Benchmark for CaAl2Si3O10·3H2O (Cc)

Volume. Calculations give 11.4 Å³/atom with r2SCAN. Measurements give 11.43 Å³/atom (293 K, diffraction).

Formation energy. Calculations give -2.431 eV/atom with r2SCAN. In the lab it is -6063.1 kJ/mol for CaAl2Si3O10(H2O)3, or -2.5136 eV/atom (formation enthalpy, scolecite, 298 K).

Density. Calculations give 2.29 g/cm³ with r2SCAN. Experiment gives 2.25 g/cm³ (scolecite), 2.27 g/cm³ (scolecite, calculated from X-ray cell and analysis), 2.276 g/cm³ (scolecite) and 2.2 g/cm³ (scolecite, printed as specific gravity).